Simulation summary

| Crystal | Space group | Method | Cell volume per atom [A^3/atom] | experiment |
|---|---|---|---|---|
| Ce2 K3 Pa1 Se6 | No. 12 | r²SCAN+rVV10 | 30.7 | - |
| La6Ge2BiTe3 | C2/m | r²SCAN+rVV10 | 33.4 | - |
| K3Sc3SnSe8 | R-3m | r²SCAN+rVV10 | 27.3 | - |
| As3 Pd2 Sr3 | No. 63 | r²SCAN+rVV10 | 24.3 | - |
| Na2 O7 Pu2 | No. 12 | DFT (r2SCAN) | 14.2 | - |
| Cs3 O8 Rb1 Te2 | No. 164 | DFT (r2SCAN) | 23.2 | - |
| Fe1 Hf2 Rh1 | No. 123 | DFT (r2SCAN) | 16.5 | - |
| Ge4 Nb1 Ni2 Zr1 | No. 99 | DFT (r2SCAN) | 15.5 | - |
| Cu2FeSnS4 | I-42m | DFT (r2SCAN) | 19.7 | volume = 19.91 Å³/atom (diffraction) |
| Au2 Pd9 Pt1 | No. 123 | DFT (r2SCAN) | 15.4 | - |
| Ca1 K2 O12 P4 | No. 82 | DFT (r2SCAN) | 14.1 | - |
| Ca1 La3 Ni14 | No. 160 | DFT (r2SCAN) | 14.5 | - |